- Fr₄Au₄Se₃S in Imm2, pressurized to 4.5 GPa: PBEsol calculated band-gap energy 1.38 eV
- Mg₃Zn₄Te₇ in R3m: PBEsol lowest zone-center optical phonon frequency (negative if imaginary) 19.97 cm⁻¹, average lattice thermal conductivity at 300 K 6.630 W/m·K, κph(300 K) perpendicular to the c axis 7.149 W/m·K, mean phonon thermal conductivity κph at 300 K, excluding phonon-isotope scattering 6.809 W/m·K
- rutile SnO₂, (110) biaxial strain, ε = -2%: PET-OMat-S+D3(BJ) (machine-learned potential) elastic strain energy 15.99 meV/atom, mean biaxial stress (tension positive) -10.76 GPa
- ScCu2Al3 in P6/mmm: r2SCAN volume 15.6 Å3/atom
- MnPtAg in I4mm: PBEsol formation enthalpy 0.00 eV/atom
- FeHfSb2 in P-3m1: HSE06 density of states within about 0.4 eV of the Fermi energy 0.292 states/eV per atom
- InGa₆As₅Sb₂ in Imm2: PBEsol G_Hill 34.33 GPa, aggregate Young's modulus Y (VRH) 86.67 GPa, Voigt-Reuss-Hill Poisson ratio ν_VRH 0.262, Vickers hardness (empirical model) 5.184 GPa, aggregate compressional wave velocity VP 4.419 km/s, polycrystalline transverse sound velocity 2.509 km/s
- SrAl₂S₄ in Cccm: PBEsol (remark: without LO-TO splitting) highest-frequency Γ mode without LO–TO splitting 512 cm⁻¹
- Sn₃ZnO₄ in Amm2, (001) biaxial strain, ε = -3%: rVV10 calculated minimum direct energy gap 1.935 eV
- SrZnOS in P6₃mc: r2SCAN formation enthalpy -2.07 eV/atom
- BaMgSbF in P4/nmm: PET-OMAD-S+D3(BJ) (machine-learned potential) volume 24.1 Å3/atom
- Si2GeC in Cm: r2SCAN theoretical density 4.294 g/cm3, average nearest-neighbor distance 1.967 Å, lattice parameter a 5.424 Å, b-axis lattice constant 4.564 Å, length of lattice vector c 4.749 Å, conventional unit-cell parameter β 112.1 deg
- KScS₂ in R3̄m: LDA volume 21.4 Å3/atom; vs expt.: volume 22.76 Å³/atom (292 K, diffraction)
- B3 AlSb, +1% strain applied along the [110] axis: PET-MAD-S 1.6 (machine-learned potential) volume 29.7 Å3/atom; vs expt.: unstrained AlSb (F-43m): volume 28.86 Å³/atom (diffraction)
- CrAl₂ in P6/mmm: PBEsol lowest zone-center optical phonon frequency (negative if imaginary) -126.4 cm⁻¹
- LaPdMnGe₂ in I4̄m2, pressurized to 5 GPa: r2SCAN volume 18.7 Å3/atom
- CuSbTe₂ in Pnma: HSE06 calculated band-gap energy 0.84 eV
- CaGa₂O₄ in Fd3̄m: RPA@r2SCAN formation enthalpy -2.41 eV/atom
- CsClF₆ in R3̄, (0001) biaxial strain, ε = +1.6%: r2SCAN+D3(BJ)-ATM ε(0) 8.5
- Cs₄BeSb₂ in R3̄m, constrained to the Cs₄BeAs₂ lattice: DD-RSH-CAM calculated minimum direct energy gap 2.699 eV
- SnB2ZrS3O3 in P1: HSE06 calculated minimum direct energy gap 3.109 eV, harmonic mean of the directional hole effective masses 1.319 mₑ, G_Hill 18.70 GPa, aggregate Young's modulus Y (VRH) 48.43 GPa, Voigt-Reuss-Hill Poisson ratio ν_VRH 0.295, aggregate compressional wave velocity VP 4.337 km/s
- Ti₂Rh₂Co₃Ni in Fmmm, -1.2% strain applied along the [001] axis: r2SCAN volume 12.1 Å3/atom
- CaTiPd₂ in P4/mmm: PBEsol density of states within about 0.2 eV of the Fermi energy 0.757 states/eV per atom, ħω_p (directional average) 4.121 eV, ωp (basal plane) 4.594 eV, unscreened plasma frequency along c 2.957 eV, directionally averaged resistivity–mean free path product 12.29 10⁻¹⁶ Ω m², product of resistivity and electron mean free path in the ab plane 10.65 10⁻¹⁶ Ω m²
- Sc₂RhAu in P4/mmm: PBEsol volume 17.5 Å3/atom
- VGeP in P4/nmm: PBEsol (remark: without LO-TO splitting) highest-frequency Γ mode without LO–TO splitting 410 cm⁻¹
- Pd4S in P-421c, +1.2% uniaxial strain along [100]: r2SCAN volume 14.9 Å3/atom
- ZrS₂ in Fd3̄m: DD-r2SCANH calculated minimum direct energy gap 1.442 eV
- Sr2SiF8 in C2/m: r2SCAN+D4 formation enthalpy -3.91 eV/atom
- Ti₃RuPd₄ in P4/mmm: HSE06 formation enthalpy -0.82 eV/atom
- ordered Mg₀.₈Zn₀.₂Se in R3m, -1.5% strain applied along the [11̄00] axis: PBEsol (remark: without LO-TO splitting) highest-frequency Γ mode without LO–TO splitting 331 cm⁻¹
- MoRh₂Zn in I4/mmm: WC formation enthalpy -0.22 eV/atom
- FeIr₇ in Fm3̄m: BEEF-vdW (remark: not the ground state; doubtful) density of states within about 0.2 eV of the Fermi energy 0.983 states/eV per atom